Simulation summary

| crystal | space group | case | theory | remark | result | experiment |
|---|---|---|---|---|---|---|
| blossite (V<sub>2</sub>Cu<sub>2</sub>O<sub>7</sub>) | - | (010) slab, 10.2 Å thick layer | hybrid DFT (HSE06) | not the ground state | maximum local spin moment 0.773 μ_B | - |
| TbOCl | P4/nmm | (100) surface, 5.8 Å film | N12-SX | - | maximum local spin moment 5.897 μ_B | - |
| ReKO<sub>4</sub> | No. 15 | Sr<sub>K</sub> center, sublattice concentration 1/4 | DFT (r2SCAN) | - | maximum local spin moment 0.280 μ_B | - |
| In<sub>15</sub>CdSe<sub>16</sub> | No. 156 | - | optB86b-vdW | doubtful: the moment doesn't fit the electron count, so bands are partly filled on this k-mesh | maximum local spin moment 0.030 μ_B | - |
| MnCu<sub>2</sub>SiS<sub>4</sub> | No. 121 | (100) slab, 5.3 Å thick layer | HISS | - | maximum local spin moment 4.282 μ_B | - |
| RuCaO<sub>3</sub> | No. 167 | (11-20) slab, 11.0 Å thick layer | hybrid DFT (HSE06) | - | maximum local spin moment 1.261 μ_B | - |
| Sn<sub>3</sub>VSSe<sub>7</sub> | No. 6 | 2D slab, 2 monolayers | r²SCAN+D3(BJ) | - | maximum local spin moment 1.254 μ_B | - |
| Ra<sub>2</sub>AsI | No. 166 | I<sub>i</sub><sup>0</sup> center, 28-site supercell | r²SCAN+D3(BJ) | doubtful: differences from other cells or methods may come from unequal k-meshes, smearings or other settings | maximum local spin moment 0.597 μ_B | - |
| K3CrO8 | I-42m | - | DFT (r2SCAN) | - | maximum local spin moment 1.120 μ_B | - |
| Cr2TeO6 | P42/mnm | - | r²SCAN+rVV10 | - | maximum local spin moment 2.558 μ_B | ordered moment 2.45 μB (for Cr, 4.2 K) |
| MnNaK<sub>2</sub>Cl<sub>6</sub> | No. 87 | - | DFT (LDA) | - | maximum local spin moment 3.910 μ_B | - |
| Ni<sub>2</sub>PdPtFe<sub>2</sub> | No. 123 | (101) slab, 10.2 Å thick layer | HISS | doubtful: the cells may be in different spin or electronic states, so their differences needn't come from the stated change | maximum local spin moment 3.469 μ_B | - |
| ScK<sub>2</sub>CsP<sub>2</sub>O<sub>8</sub> | No. 164 | Ca<sub>K</sub> center, sublattice concentration 1/4 | DFT (r2SCAN) | - | maximum local spin moment 0.433 μ_B | - |
| two-layer pseudowollastonite (CaSiO<sub>3</sub>) | - | In<sub>Ca</sub> center (site 2 of 2), sublattice concentration 1/6 | DFT (PBEsol) | doubtful: two programs disagree under PBEsol | maximum local spin moment 0.230 μ_B | - |
| UNaCs<sub>2</sub>Cl<sub>6</sub> | No. 225 | - | PBEsol+SOC | - | maximum local spin moment 2.473 μ_B; magnitude of the largest atomic orbital magnetic moment 4.357 μ_B | - |
| NiSrK<sub>2</sub>N<sub>6</sub>O<sub>12</sub> | No. 202 | - | DFT (PBEsol) | - | maximum local spin moment 1.325 μ_B | - |
| Mo<sub>2</sub>VCsO<sub>8</sub> | No. 147 | - | DFT (r2SCAN) | - | maximum local spin moment 1.490 μ_B | - |
| Mg2CuAs2O8 | P-1 | (001) surface, 12.4 Å film | HISS | - | maximum local spin moment 0.794 μ_B | - |
| RhMnCuSe<sub>4</sub> | No. 74 | - | HSEsol | not the ground state | maximum local spin moment 3.873 μ_B | - |
| SnFeLaSrO<sub>6</sub> | No. 7 | - | WC | not the ground state | maximum local spin moment 4.015 μ_B | - |
| NaPrS2 | Fddd | - | hybrid DFT (HSE06) | - | maximum local spin moment 1.903 μ_B | - |
| monoclinic EuI<sub>2</sub> | - | - | DFT (PBEsol) | - | maximum local spin moment 6.939 μ_B | - |
| BiRaO<sub>2</sub>I | No. 63 | Te<sub>I</sub> center, sublattice concentration 1/8 | DFT (r2SCAN) | doubtful: two programs disagree under PBEsol | maximum local spin moment 0.721 μ_B | - |
| Na3HoCl6 | P21/c | - | DFT (PBEsol) | - | maximum local spin moment 3.834 μ_B | - |
| hexagonal TbH3O3 | P63/m | (0001) surface, 3.5 Å film | DFT (PBEsol) | - | maximum local spin moment 5.820 μ_B | - |
| AlVO<sub>3</sub> | No. 11 | (100) slab, 9.8 Å thick layer | DFT (r2SCAN) | not the ground state | maximum local spin moment 1.700 μ_B | - |
| VMoO5 | P4/n | - | mBJ | - | maximum local spin moment 0.945 μ_B | ordered moment 0.41 μB (for V, 2 K, neutron powder diffraction) |
| FeCs<sub>3</sub>Br<sub>5</sub> | No. 140 | - | DFT (PBEsol) | - | maximum local spin moment 3.322 μ_B | - |
| Mg4MnCd3S4Te4 | Cm | - | DFT (PBEsol) | - | maximum local spin moment 4.208 μ_B; ΔH<sub>mix</sub> relative to MgCdSTe (Pmc21) and MgMnSTe (Pmc21) -2.375 meV atom⁻¹ | - |
| MnCaCsCl<sub>6</sub> | No. 5 | (100) slab, 3.5 Å thick layer | DFT (LDA) | - | maximum local spin moment 3.670 μ_B | - |
| zircon-type VHoO<sub>4</sub> | - | (100) slab, 3.6 Å thick layer | rev-vdW-DF2+U | - | maximum local spin moment 3.940 μ_B | - |
| VFeO<sub>4</sub> | No. 74 | - | SCAN+rVV10 | - | maximum local spin moment 4.054 μ_B | VFeO4 (P-1): ordered moment 4.51 μB (for Fe, the largest of three sites, along the ellipse's major axis, at 2 K, by neutron diffraction) |